Calculations on trigonal In2NP (P3m1, #156) with RPBE yield a formation energy of 0.08 eV per atom.

With RPBE, we obtain for orthorhombic TiV2NbO8 (Immm, #71) a net spin moment of 0.25 μB per atom.

With MS2, we obtain for orthorhombic selenium (Pmma, #51) a calculated bandgap of 0.00 eV. In the lab, Se (hexagonal selenium, P3121) shows a band gap of 1.8 eV (quoted experimental value).

Calculations on monoclinic NiPdGeSi (Pm, #6) with PET-OMat-S (machine-learned potential) yield a formation energy of -0.42 eV per atom.

With GGA-PBE, we obtain for rhombohedral Li2TaNbS6 (R3, #146) ((0001) plane strained biaxially by +2%) an electron effective mass of 0.54 m_0.

Calculations on CaCoNiP2 (I-4m2) (+1.2% uniaxial strain along [001]) with GGA-PBEsol yield an average volume per atom of 13.9 Å^3/atom.

With HSE, we obtain for monoclinic WNb2VO8 (Pm, #6) a net spin moment of 0.22 μB per atom.

With GGA-PBEsol, we obtain for tetragonal SrFeO2 (P4/mmm, #123) a net spin moment of 0.74 μB per atom.